DFT results

PET-OMat-S (machine-learned potential) run on rhombohedral K5CuP2 (R-3m, rhombohedral) finished: volume = 29.8 A^3/atom
rev-vdW-DF2 run on rhombohedral Zn2In2S5 (R3m, rhombohedral), (11-20)-plane biaxial strain: -2.25% finished: volume = 21.7 A^3/atom [experiment: unstrained Zn2In2S5 (R3m): volume = 22.00 Å³/atom (diffraction)]